Calculated properties

DFT (r2SCAN) gives Ti (P6/mmm) (+1.2% [1-100] uniaxial strain) an average volume per atom of 17 A^3/atom. As measured, unstrained Ti (P63/mmc) has a volume of 17.66 Å³/atom (diffraction).
PET-OMat-S (machine-learned potential) gives TaMnFeSn (F-43m) (remark: without LO-TO splitting) a highest phonon wavenumber at q = 0 (without LO–TO splitting) of 268 cm⁻¹.
DFT (LDA) gives Y6C2NO3 (C2/m) (at 6 GPa) an average volume per atom of 14 A^3/atom.
PBEsol+D3(BJ)-ATM predicts that MgTe (F-43m) (-1% [001] uniaxial strain) (remark: without LO-TO splitting) has a highest phonon wavenumber at q = 0 (without LO–TO splitting) of 251 cm⁻¹. When unstrained MgTe (phase not stated) is measured, the zone-centre TO phonon is 235 cm⁻¹ (300 K, Raman spectroscopy).
MS0 gives ordered Sn0.25Si0.75 (P-3m1) a computed lowest direct band-gap energy E_dir of 0.708 eV.
DFT-PBEsol predicts that Mg5ZnS2Te4 (P3m1) has a lowest q = 0 optical phonon frequency ν_opt (minus sign if imaginary) of 21.97 cm⁻¹.
PET-OMAD-S (machine-learned potential) predicts that VNbAs2P2 (Cm) has an average volume per atom of 16 A^3/atom.
SevenNet-0 (machine-learned potential) gives Y5Ag (P4/mmm) an average volume per atom of 30 A^3/atom.
DFT-PBEsol gives Zn3SnS2Se2 (Cmmm) an average volume per atom of 19 A^3/atom.
DFT-PBEsol predicts that BaBi2S3O3 (Cm) (remark: doubtful: the gap is so narrow that the bands may be inverted) has a hole effective mass (harmonic mean over directions) of 1.630 m_0.
GAM gives Ti2Ag (I4/mmm) (+1% uniaxial strain along [100]) an average volume per atom of 18 A^3/atom.
DFT (LDA) gives ordered Hf0.5Zr0.5B2 (P6/mmm) a formation enthalpy of -1.1 eV atom⁻¹.
DFT-PBEsol predicts that CsLi2BiBr6 (R-3) (under biaxial strain of +1% in the (10-10) plane) has a static dielectric constant ε0 of 9.
rVV10 predicts that PbAt2 (P6_3mc) (+2.4% [11-20] uniaxial strain, lateral dimensions fixed) has a lowest q = 0 optical phonon frequency ν_opt (minus sign if imaginary) of 13.90 cm⁻¹.
DFT-PBEsol predicts that Cs2ZrBr5I (I4mm) (under biaxial strain of -0.8% in the (100) plane) has a lowest q = 0 optical phonon frequency ν_opt (minus sign if imaginary) of 21.29 cm⁻¹, a relative permittivity εr (electronic contribution, averaged over directions) of 3.844 and a polarization-averaged long-wavelength refractive index of 1.961.
DFT-PBEsol predicts that monoclinic Cu2SiS3 (Cc) (+5.4% shear deformation between [010] and [100]) (remark: without LO-TO splitting) has a highest phonon wavenumber at q = 0 (without LO–TO splitting) of 546 cm⁻¹.
DFT (r2SCAN) predicts that CaGeIn4S8 (R3m) has an a-axis length of 7.876 angstrom, a c-axis lattice parameter of 18.90 angstrom, a density of 4.064 g/cc and a mean distance to the closest neighbouring atom of 2.553 angstrom.
DFT (r2SCAN) gives PdNb2S4Se2 (C2/m) (-0.5% [010] uniaxial strain) a computed E_gap of 0.0 eV.
HISS predicts that In3Ga2Al2As7 (I-4m2) has an average volume per atom of 25 A^3/atom.
DFT (r2SCAN) predicts that ordered In0.5Al0.5As0.5Sb0.5 (P-4m2) (remark: without LO-TO splitting) has a highest phonon wavenumber at q = 0 (without LO–TO splitting) of 344 cm⁻¹.
SevenNet-l3i5 (machine-learned potential) gives GdLaN2 (R-3m) an average volume per atom of 17 A^3/atom.
hybrid DFT (HSE06) predicts that RbNaAsH (P3m1) has a computed lowest direct band-gap energy E_dir of 1.746 eV.
DFT (LDA) gives Ag7Sn (Fm-3m) (under biaxial strain of +1% in the (111) plane) an average volume per atom of 17 A^3/atom.
mTASK gives ordered Cs0.4Rb0.6H (C2/m) (remark: doubtful) a CBM effective mass of 0.63 m_0.